Simulation summary

Q: What does PET-MAD-S 1.6 (machine-learned potential) give for LiZrIrSn (F-43m) (remark: without LO-TO splitting)?
A: The highest zone-center phonon is 349 cm-1.

Task: estimate the N12 result for Al3As2Sb (Imm2).
Answer: formation energy -0.20 eV/atom

Q: What does PBEsol+U give for NdRh2Pt3 (Cmmm)?
A: The magnetic moment is 0.50 μB/atom.

Q: What does PBEsol give for VGeP (I4mm)?
A: The elastic constant C13 is 80.47 GPa, the elastic constant C33 is 220.4 GPa, the elastic constant C44 is 130.6 GPa, the Poisson's ratio (Hill average) is 0.184, the longitudinal speed of sound in a polycrystal is 6.921 km/s and the transverse speed of sound in a polycrystal is 4.306 km/s.

Task: estimate the PET-OMat-S (machine-learned potential) result for ZrTi2Ru (P4/mmm).
Answer: volume 17.3 Å³/atom

Q: What does PBEsol give for ZnScTlSSe3 (P1)?
A: The hole mass (harmonic mean over directions) is 0.500 m_e, the shear modulus (Hill average) is 11.29 GPa, the Young's modulus (Hill average) is 29.79 GPa, the Poisson's ratio (Hill average) is 0.319 and the longitudinal speed of sound in a polycrystal is 2.832 km/s.

Task: estimate the HSE06+D3(BJ) result for Na2ThBrCl5 (Cm).
Answer: volume 28.2 Å³/atom

Q: What does PBEsol give for ordered Hf0.5Zr0.5C (Pmmn)?
A: The formation energy is -0.97 eV/atom.

Q: What does r²SCAN give for Ti5S4 (I4/m)?
A: The formation energy is -1.45 eV/atom.

Q: What does LC-ωPBE give for ordered MoS0.5SeTe0.5 (R3m)?
A: The calculated smallest direct gap is 4.253 eV.

Task: estimate the WC result for ScZrCoZn (P4mm) (+1.5% [001]/[100] shear strain).
Answer: magnetic moment 0.14 μB/atom

Q: What does PBEsol give for CuPt3Al8 (Pm-3m)?
A: The bulk modulus is 127 GPa.

Q: What does r²SCAN give for NiAs-type NbS (atoms initially in the NiAs-type arrangement)?
A: The volume is 15.6 Å³/atom.
When it is measured, the volume is 15.42 Å³/atom (diffraction).

Task: estimate the PET-MAD-S 1.6 (machine-learned potential) result for chalcopyrite CuInS2 (I-42d) (+1% biaxial strain in the (001) plane) (remark: without LO-TO splitting).
Answer: highest zone-center phonon 311 cm-1
Measurements on unstrained CuInS2 (I-42d) find a highest zone-centre phonon of 328 cm⁻¹ (infrared spectroscopy).

Task: estimate the vdW-DF-cx result for SrMo2SiGeC (P4mm).
Answer: density of states within about 0.4 eV of the Fermi level 0.482 states/eV per atom

Q: What does r²SCAN give for Zr2TiAuN (P4/mmm)?
A: The formation energy is -1.12 eV/atom.

Q: What does PBEsol give for NaLuO2 (P63/mmc)?
A: The static dielectric constant is 14.9.

Task: estimate the PBEsol result for LaYO2Te (I4mm).
Answer: volume 20.1 Å³/atom

Q: What does HSE06 give for Sc3TiBi2P2 (P3m1)?
A: The calculated band gap is 0.00 eV.

Task: estimate the rVV10 result for C4F12P2 (P-1) (pressure: 0.5 GPa).
Answer: calculated band gap 3.84 eV

Task: estimate the PET-OMAD-S (machine-learned potential) result for Ti2SnN (R-3m) (remark: without LO-TO splitting).
Answer: highest zone-center phonon 574 cm-1

Task: estimate the rev-vdW-DF2 result for BiN (C2/m).
Answer: density 5.266 g/cm³, mean distance to the nearest neighbour 2.067 Å, lattice constant a 7.417 Å, lattice constant b 4.328 Å, lattice constant c 8.979 Å and β of the conventional cell 102.6 °

Q: What does PBEsol give for Ga4CO4 (I-4)?
A: The shear modulus (Hill average) is 50.83 GPa, the Young's modulus (Hill average) is 131.4 GPa, the elastic constant C11 is 144.3 GPa, the elastic constant C12 is 79.59 GPa and the elastic constant C13 is 88.53 GPa.

Q: What does LDA give for TlInMo2O8 (P-3m1) (remark: without LO-TO splitting)?
A: The highest zone-center phonon is 990 cm-1.

Task: estimate the r2SCAN+D3(BJ) result for B6SbP5 (P31m) (remark: doubtful).
Answer: mean electronic relative permittivity 9.292 and long-wavelength refractive index (mean over directions) 3.048

Task: estimate the HISS result for inverse Heusler Mn2CoSi (F-43m).
Answer: density of states within about 0.2 eV of the Fermi level 0.127 states/eV per atom, spin polarisation near the Fermi level 87.11 % and largest spin moment on one atom 3.996 μB

Task: estimate the PET-MAD-S 1.6+D3(BJ) (machine-learned potential) result for CsClF6 (R-3m) (uniaxial strain ε = -2% along [11-20]).
Answer: volume 17.0 Å³/atom

Q: What does SevenNet-0 (machine-learned potential) give for CsNa2H2F (Immm) (remark: doubtful: it relaxed to a cell whose proportions differ from the given one's by over 8%)?
A: The volume is 19.1 Å³/atom.

Q: What does PBEsol give for HfSi5C6 (R3) (+3% equibiaxial strain in (0001), other strain components zero)?
A: The energy relative to the unstrained cell is 31.83 meV/atom and the mean in-plane stress, positive in tension is 14.38 GPa.

Task: estimate the PET-MAD-S 1.6 (machine-learned potential) result for In4BAs4Sb (R3m).
Answer: lowest optical phonon at the zone centre (negative if imaginary) 31.80 cm⁻¹

Q: What does r²SCAN give for Cu3AgCl4 (I-42m) (+0.8% biaxial strain in the (001) plane)?
A: The volume is 20.9 Å³/atom.

Q: What does rVV10 give for Ti2Au (I4/mmm)?
A: The formation energy is -0.33 eV/atom.